| crystal | symmetry | functional | result | lab value |
|---|---|---|---|---|
| monoclinic SnSc6As2Se3 | C2/m, #12 | r2SCAN | electronic density of states at the Fermi level N(EF) 0.37 per eV per atom | - |
| orthorhombic PtNdGe2 | Immm, #71 | r2SCAN | N_5d(EF) of Nd in states/(eV·Nd atom) 0.42; N_5d(EF) of Pt in states/(eV·Pt atom) 0.17; N_4s(EF) of Ge in states/(eV·Ge atom) 0.030; N_4p(EF) of Ge in states/(eV·Ge atom) 0.21 | - |
| α-magnesium dichloride | R-3m, #166 | r²SCAN+rVV10 | volume per atom 22.1 Å³ per atom | volume = 21.88 Å³/atom (diffraction) |
| orthorhombic GeB4O7 | Pmn2_1, #31 | r2SCAN | elastic constant C11 308 GPa; elastic constant C12 69.2 GPa; elastic constant C13 30.0 GPa; elastic constant C22 344 GPa; elastic constant C23 28.6 GPa; elastic constant C33 345 GPa | - |